tetragonal ordered W0.5Mo0.5O3 (space group P4/nmm, no. 129) | GGA-PBEsol | theoretical band gap: 0.15 eV
monoclinic ordered HfSnSe1.5S2.5 (space group Cm, no. 8), [010]–[100] shear strain: +3% | optB88-vdW | strain energy: 1.912 meV/atom | shear stress σs: 0.826 GPa
rhombohedral BiSb (bismuth antimonide) (space group R3m, no. 160), +4.5% [0001] uniaxial strain, lateral dimensions fixed | GGA-PBEsol (remark: without LO-TO splitting) | highest-frequency Γ mode without LO–TO splitting: 129 cm^-1
tetragonal ReWO6 (space group P4/mmm, no. 123) | LDA (remark: doubtful) | average volume per atom: 13.4 Å^3/atom
rhombohedral Nb4HfC5 (space group R-3m, no. 166), +1.2% equibiaxial strain in (0001) | GGA-PBE | strain energy: 5.681 meV/atom | avg. in-plane stress (+ = tension): 6.712 GPa
cubic NbP (niobium monophosphide) (space group Fm-3m, no. 225) | GGA-PBE (remark: doubtful) | electronic DOS in a window of about ±0.2 eV centered on the Fermi energy: 0.752 states/eV per atom | average Fermi velocity: 6.643 10⁵ m/s
cubic indium(III) phosphide (space group F-43m, no. 216), uniaxial [110] strain of -3% | PBE+D3(BJ) (remark: without LO-TO splitting) | highest-frequency Γ mode without LO–TO splitting: 305 cm^-1; vs measured: unstrained InP (zinc blende, F-43m): highest zone-centre phonon 302 cm⁻¹ (confocal micro-Raman)
tetragonal TaBiSr2O6 (space group P4/mmm, no. 123) | vdW-DF2 (remark: doubtful) | electronic DOS in a window of about ±0.2 eV centered on the Fermi energy: 0.100 states/eV per atom
rhombohedral SnHfO4 (space group R-3m, no. 166) | GGA-PBEsol | ΔHf: -2.56 eV per atom
rhombohedral ordered Sc0.4In0.4Ga0.2N (space group R3m, no. 160) | TPSS (remark: doubtful) | direction-averaged hole mass mh (harmonic mean): 0.448 m_e
SnS (space group P63mc), on the lattice of PbS | r2SCAN+rVV10 (remark: doubtful: the gap is so narrow that the bands may be crossed or inverted) | theoretical band gap: 0.14 eV; vs measured: unstrained SnS (Pnma): band gap 1.1 eV
monoclinic GaIn5N6 (space group Cm, no. 8) | LDA | shortest bond length from N to its first coordination sphere: 1.954 Å | maximum first-shell N–neighbour separation r_max: 2.165 Å
trigonal ordered W0.5Mo0.5S0.5Se1.5 (space group P3m1, no. 156), +1.5% equibiaxial strain in (0001) | GFN1-xTB (tight binding) | direction-averaged hole mass mh (harmonic mean): 0.754 m_e | strain energy: 4.751 meV/atom | avg. in-plane stress (+ = tension): 2.636 GPa
cubic ZrSe2 (zirconium(IV) selenide) (space group Fm-3m, no. 225) | rSCAN (remark: doubtful) | electronic DOS in a window of about ±0.2 eV centered on the Fermi energy: 0.267 states/eV per atom
cubic Cu2Co (space group Fm-3m, no. 225) | GGA-PBE | electronic DOS in a window of about ±0.2 eV centered on the Fermi energy: 1.509 states/eV per atom | average Fermi velocity: 1.887 10⁵ m/s | spin polarisation in the vicinity of the Fermi level: -76.98 % | max. atomic spin moment ms: 1.594 μB
Ge9C (space group R3m) | revTPSS | electronic DOS in a window of about ±0.2 eV centered on the Fermi energy: 0.075 states/eV per atom